## Ba4TiSnO8 in #12
PBEsol results
remark: doubtful
hole mass (harmonic mean over directions): 1.548 m_e

## NbP in #109
PET-OMat-S (machine-learned potential) results
volume: 16.2 Å³/atom

## LuFe4B in #191
PBE results
volume: 12.7 Å³/atom

## defect chalcopyrite HgAl2Se4, (110) biaxial strain, ε = -1.5%
MACE-MPA-0 (machine-learned potential) results
energy relative to the unstrained cell: 2.774 meV/atom
mean in-plane stress, positive in tension: -1.102 GPa

## RbFe2S3 in #63, uniaxial ε_[100] = +1.6%, ε_⊥ = 0
PBE results
density of states within about 0.4 eV of the Fermi level: 0.629 states/eV per atom
spin polarisation near the Fermi level: -10.29 %
largest spin moment on one atom: 0.376 μB
energy relative to the unstrained cell: 0.275 meV/atom
uniaxial stress, positive in tension: 0.416 GPa

## CdZn3O4 in #8, (001) biaxial strain, ε = +3.6%
PBEsol results
computed smallest direct gap: 0.197 eV
lab value: CdZn3O4 (alloy, P63mc): band gap = 2.46 eV (film, near-band-edge luminescence)

## L12 PdNi3
PBE results
remark: without LO-TO splitting
highest zone-center phonon frequency: 257 cm-1

## Al3P2As in #156
PET-OMat-S (machine-learned potential) results
remark: without LO-TO splitting
highest zone-center phonon frequency: 427 cm-1

## MnCo3 in #221
PW91 results
remark: doubtful
density of states within about 0.2 eV of the Fermi level: 2.011 states/eV per atom
mean Fermi velocity: 2.109 10⁵ m/s

## Ga5P4As in #44
HSE06@PBE results
computed smallest direct gap: 2.075 eV
lab value: GaP0.8As0.2 (alloy, F-43m): smallest direct gap = 2.44 eV (polycrystal, 1e+17 carriers per cm³, 300 K, electroreflectance)

## BSb in F-43m
PBEsol results
static dielectric constant: 11.9

## Cs2VFeF8 in #13
PBE+U results
net magnetic moment: 0.25 μB/atom

## MoW2O9 in #65
r2SCAN results
computed band gap: 0.56 eV

## Sn5S4Te in #87
SevenNet-l3i5 (machine-learned potential) results
remark: without LO-TO splitting
highest zone-center phonon frequency: 178 cm-1

## Zn2Ge in #225
LDA results
elastic constant C44: 18.18 GPa
Poisson's ratio (Hill average): 0.420
longitudinal speed of sound in a polycrystal: 3.786 km/s
transverse speed of sound in a polycrystal: 1.409 km/s
elastic Debye temperature: 185.7 K

## FeCo7 in #123, applied [110]–[001] shear of +1.12%
PBE results
mean distance to the nearest neighbour: 2.463 Å
shortest distance from Co to its first shell of neighbours: 2.450 Å
longest distance from Co to its first shell of neighbours: 2.573 Å

## Lu2In3Ga3 in #25
LAK results
computed band gap: 0.00 eV

## Mg2PCl in #156
RPBE+D3 results
volume: 21.6 Å³/atom

## TaW3 in Pm-3n, +2% biaxial strain in the (110) plane
PBEsol results
volume: 16.8 Å³/atom

## In3P2As in #156
PBE results
formation energy: -0.23 eV/atom

## LaPt2GeSi in #25
PET-MAD-S 1.6 (machine-learned potential) results
formation energy: -1.10 eV/atom

## GdLaCo4Ni6 in Pmmm
PBE+U results
largest spin moment on one atom: 6.990 μB

## Sc3InN4 in #65
HSE06 results
computed band gap: 1.87 eV

## wurtzite-derived Zn3MoN4
HSE06@PBE results
computed band gap: 3.60 eV